Simulation summary

Within an estimate of Ce³⁺'s light (PBEsol ΔSCF and a learned potential's force constants, scaled to measurement), BaI$_2$·2H$_2$O in C2/c is found to have an estimated Ce³⁺ 5d–4f photoluminescence (PL) energy of 3.77 eV.

Within an estimate of Ce³⁺'s light (PBEsol ΔSCF and a learned potential's force constants, scaled to measurement), Gd$_2$OSe$_2$ in Pnma is found to have an estimated Ce³⁺ 5d–4f photoluminescence (PL) energy of 2.43 eV.

Within an estimate of Ce³⁺'s light (r2SCAN+U ΔSCF and a learned potential's force constants, scaled to measurement), Tl$_3$GdI$_6$ in C2 is found to have an estimated Ce³⁺ 5d–4f photoluminescence (PL) energy of 3.13 eV.

Within an estimate of Ce³⁺'s light (PBEsol ΔSCF and a learned potential's force constants, scaled to measurement), Cs3Sr2F7 in I4/mmm is found to have an estimated Ce³⁺ 5d–4f photoluminescence (PL) energy of 3.91 eV.

Within an estimate of Ce³⁺'s light (r2SCAN+U ΔSCF and a learned potential's force constants, scaled to measurement), Cs2NaLaH6 in Fm-3m is found to have an estimated Ce³⁺ 5d–4f photoluminescence (PL) energy of 1.99 eV.

orthorhombic CaCl$_2$ in Pnnm was studied in an estimate of Ce³⁺'s light (r2SCAN+U ΔSCF and a learned potential's force constants, scaled to measurement), where its estimated Ce³⁺ 5d–4f photoluminescence (PL) energy equals 3.50 eV.

LuYO$_2$(O$_2$) in Cm was studied in an estimate of Ce³⁺'s light (PBEsol ΔSCF and a learned potential's force constants, scaled to measurement), where its estimated Ce³⁺ 5d–4f photoluminescence (PL) energy equals 2.54 eV.

Within an estimate of Ce³⁺'s light (PBEsol ΔSCF and a learned potential's force constants, scaled to measurement), BaSe$_2$O$_5$ in P2$_1$/c is found to have an estimated Ce³⁺ 5d–4f photoluminescence (PL) energy of 3.38 eV.

Within an estimate of Ce³⁺'s light (r2SCAN+U ΔSCF and a learned potential's force constants, scaled to measurement), CaAl$_2$O$_4$ in P4$_1$22 is found to have an estimated Ce³⁺ 5d–4f photoluminescence (PL) energy of 2.07 eV.

Within an estimate of Ce³⁺'s light (r2SCAN+U ΔSCF and a learned potential's force constants, scaled to measurement), Sr$_2$BN$_2$F in Pnma is found to have an estimated Ce³⁺ 5d–4f photoluminescence (PL) energy of 2.31 eV.

SrGa$_2$S$_4$ in Fddd was studied in an estimate of Ce³⁺'s light (r2SCAN+U ΔSCF and a learned potential's force constants, scaled to measurement), where its estimated Ce³⁺ 5d–4f photoluminescence (PL) energy equals 2.88 eV.

Within an estimate of Ce³⁺'s light (PBEsol ΔSCF and a learned potential's force constants, scaled to measurement), LiSrGaN$_2$ in C2/m is found to have an estimated Ce³⁺ 5d–4f photoluminescence (PL) energy of 2.29 eV.

Within an estimate of Ce³⁺'s light (r2SCAN+U ΔSCF and a learned potential's force constants, scaled to measurement), alpha-Y2Si2O7 in P-1 is found to have an estimated Ce³⁺ 5d–4f photoluminescence (PL) energy of 3.35 eV.

BaY$_2$Si$_2$O$_7$F$_2$ in P$\bar{1}$ was studied in an estimate of Ce³⁺'s light (PBEsol ΔSCF and a learned potential's force constants, scaled to measurement), where its estimated Ce³⁺ 5d–4f photoluminescence (PL) energy equals 3.40 eV.

Within an estimate of Ce³⁺'s light (r2SCAN+U ΔSCF and a learned potential's force constants, scaled to measurement), NaGdGeO$_4$ in Pnma is found to have an estimated Ce³⁺ 5d–4f photoluminescence (PL) energy of 2.79 eV.

Ca$_3$PI$_3$ in I4$_1$32 was studied in an estimate of Ce³⁺'s light (PBEsol ΔSCF and a learned potential's force constants, scaled to measurement), where its estimated Ce³⁺ 5d–4f photoluminescence (PL) energy equals 2.41 eV.